DFT results

Crystal  Symmetry  Method  Volume per atom [A^3/atom]  lab value
ZrMnSi  Pnma  r²SCAN  16.2  -
KSCN (potassium thiocyanate)  Pbcm  r²SCAN  21.0  volume = 20.93 Å³/atom (diffraction)